tetragonal PtPdNi2Si2 in P4mm was studied in SCAN, where its formation energy from the elements equals -0.7 eV per atom.

InNbO4 in Pnc2 (-2.4% biaxial strain in the (001) plane) was studied in hybrid DFT (HSE06), where its calculated energy gap equals 5.0 eV.

BaCaNi2Ru2Ge4 in C222 was studied in r2SCAN+rVV10, where its DOS near EF (about ±0.4 eV) equals 0.404 states/eV per atom and its enthalpy of mixing ΔH_mix from the I-4m2 end members CaNiRuGe2 and BaNiRuGe2 equals 45.83 meV per atom.

Ti2VSi2 in P4/mbm (+1% uniaxial strain along [110]) was studied in hybrid DFT (HSE06), where its calculated energy gap equals 0.0 eV.

Within hybrid DFT (HSE06), orthorhombic CoNi5 in Cmmm is found to have an average volume per atom of 11 A^3/atom.

Within revTPSS, rock salt yttrium monosulphide in Fm-3m is found to have an average volume per atom of 21 A^3/atom. Measurements on YS (Fm-3m) find a volume of 20.65 Å³/atom (diffraction).

tetragonal ZnSnSb2 (zinc tin antimonide) in I-42d (+3.6% biaxial strain in the (001) plane) was studied in optPBE-vdW, where its strain-induced change in total energy equals 13.92 meV per atom and its mean in-plane stress σ∥ (positive = tensile) equals 1.845 GPa.

orthorhombic TiIr in Cmcm (on the lattice of VIr) was studied in DFT (r2SCAN), where its electrical resistivity at 300 K equals 20 μΩ·cm.

Within PET-OMat-S (machine-learned potential), tetragonal ordered PbS0.25Se0.5Te0.25 in P4/mmm is found to have a lowest zone-centre optic mode frequency (negative when imaginary) of -61.23 1/cm.

tetragonal RbCuSe in I4/mmm was studied in MACE-MPA-0 (machine-learned potential), where its formation energy from the elements equals -0.7 eV per atom.

Within BLYP, tetragonal LaRu2SiAs in I4mm is found to have a DOS near EF (about ±0.2 eV) of 0.486 states/eV per atom.

Within DFT-PBEsol, CrAg3S4 in P-43m is found to have a calculated energy gap of 0.0 eV.

tetragonal Ca3SnS4 in P4/mmm was studied in PET-OMat-S (machine-learned potential), where its formation energy from the elements equals -1.7 eV per atom.

Within WC, tetragonal ordered Ba0.5Ca0.5RhGe in P4mm is found to have a DOS near EF (about ±0.2 eV) of 0.565 states/eV per atom.

trigonal Ag2HfCl6 in P-31m was studied in rVV10, where its formation energy from the elements equals -1.4 eV per atom.

Within SevenNet-l3i5 (machine-learned potential), rhombohedral CrPb3SeTe3 in R3m is found to have a modulus of rigidity (Hill average) of 19.11 GPa, a Young's modulus (Voigt–Reuss–Hill average) of 49.53 GPa, a stiffness matrix element C11 of 62.76 GPa, a stiffness matrix element C12 of 24.56 GPa, a stiffness matrix element C13 of 33.02 GPa and a stiffness matrix element C33 of 56.75 GPa.

Mn2IrIn in F-43m was studied in PET-OMat-S (machine-learned potential) (remark: not the ground state), where its modulus of rigidity (Hill average) equals 32.94 GPa, its Young's modulus (Voigt–Reuss–Hill average) equals 93.30 GPa, its stiffness matrix element C11 equals 196.0 GPa, its stiffness matrix element C12 equals 180.5 GPa, its stiffness matrix element C44 equals 76.54 GPa and its Poisson's ratio (Voigt–Reuss–Hill average) equals 0.416.

Within HSEsol, Ta2GaC MAX phase in P6_3/mmc is found to have a calculated energy gap of 0.0 eV.

Within PET-OMAD-S (machine-learned potential), orthorhombic CsRbHgGeSe4 in I222 is found to have a bulk modulus B of 21 GPa.

EuAgTeF in P4/nmm was studied in DFT-PBEsol, where its lowest zone-centre optic mode frequency (negative when imaginary) equals 52.90 1/cm.

rhombohedral VMo6 in R-3m was studied in PET-OMat-S (machine-learned potential) (remark: without LO-TO splitting), where its highest-frequency Γ mode without LO–TO splitting equals 246 1/cm.

tetragonal ordered BeSn0.5Ge0.5P2 in I-4 was studied in DFT (r2SCAN), where its formation energy from the elements equals -0.3 eV per atom.

ReB2-type ruthenium diboride in P6_3/mmc (+2% uniaxial strain along [0001], other dimensions held) was studied in DFT-PBEsol, where its strain-induced change in total energy equals 9.088 meV per atom and its σ_uniaxial (tensile > 0) equals 16.20 GPa.

Within r2SCAN-L, SrPd2SiP in I4mm (on the lattice of SrPd2GeP) is found to have a calculated energy gap of 0.0 eV.